Calculated properties

PbAt2, freestanding sheet, two layers, turned 180°, At over At by HISS+SOC -> calculated bandgap 1.27 eV
monoclinic TiSnSe4 (space group C2/m) by HSE06+D3(BJ) -> calculated bandgap 0.00 eV
powellite (CaMoO4) by HSE06 -> calculated bandgap 4.86 eV [measured: band gap 3.87 eV (powder, optical band gap)]
NbMoAs4 (space group P2/m), 1 + 1 superlattice by PBEsol -> calculated bandgap 0.00 eV